Calculated properties

| crystal | space group | case | functional | remark | result | measured |
|---|---|---|---|---|---|---|
| GeZr2S3Se3 | P3m1 | +0.75% isotropic strain within the (10-10) plane | HSE | - | calculated band gap 0.54 eV | - |
| cesium lithium zinc fluoride CsLiZnF6 | P312 | +1.5% [11-20]/[1-100] shear strain | r²SCAN | - | calculated band gap 0.00 eV | - |
| Sr2AlAsO6 | Fm-3m | - | GGA-PBEsol | without LO-TO splitting | top optical phonon 790 cm-1 | - |
| Rb2Na2MgZn3As4 | Fmm2 | under an applied pressure of 4.5 GPa | r²SCAN+D3(BJ) | - | volume 21.6 Å³/atom | - |
| Ca-Mn-Sn compound CaMn2Sn2 | I4/mmm | at the lattice parameters of BaMn2Sn2 | SCAN+rVV10 | - | net moment 0.00 μB/atom | - |
| MgHg6Te7 | R3m | - | GGA-PBEsol | - | volume 34.3 Å³/atom | - |
| strontium magnesium gold silicide SrMgAu2Si2 | P-3m1 | - | PET-OMAD-S (machine-learned potential) | without LO-TO splitting | top optical phonon 284 cm-1 | - |
| cesium potassium cobalt selenide Cs2KCo3Se6 | C2/m | -1.2% isotropic strain within the (100) plane | r²SCAN | without LO-TO splitting | top optical phonon 272 cm-1 | - |
| potassium lanthanum silver iodide KLaAg2I6 | R3 | - | r²SCAN | - | lowest optical phonon at the zone centre (negative if imaginary) 22.90 cm⁻¹; mean electronic relative permittivity 4.337; long-wavelength refractive index (mean over directions) 2.083; birefringence (extraordinary less ordinary index) -0.003 | - |
| beryllium zinc sulfide BeZnS2 | P-4m2 | uniaxially strained by +3% along [001] | GGA-PBEsol | without LO-TO splitting | top optical phonon 569 cm-1 | - |
| barium lanthanum ruthenium oxide Ba2LaRuO6 | R-3 | +2% strain along [0001], no Poisson relaxation | HSE | not the ground state | calculated band gap 2.26 eV | - |
| Pb3ZnSeTe3 | Amm2 | - | PET-MAD-S 1.6 (machine-learned potential) | - | energy of formation -0.50 eV/atom | - |
| nickel zinc germanide Ni3Zn3Ge | R-3m | - | r²SCAN | - | volume 13.0 Å³/atom | - |
| W-Mo-Ru compound WMoRu2 | Pmmm | at the lattice parameters of WMoPt2 | r²SCAN | - | density of states within about 0.2 eV of the Fermi level 1.188 states/eV per atom; mean Fermi velocity 4.380 10⁵ m/s | - |
| MgHgBeS3 | Imm2 | -3% biaxial strain in the (001) plane | HSE | without LO-TO splitting | top optical phonon 567 cm-1 | - |
| AgAlTe2 | I-42d | -0.8% uniaxial strain along [110] | r²SCAN | - | volume 30.6 Å³/atom | unstrained AgAlTe2 (I-42d): volume = 29.31 Å³/atom (diffraction) |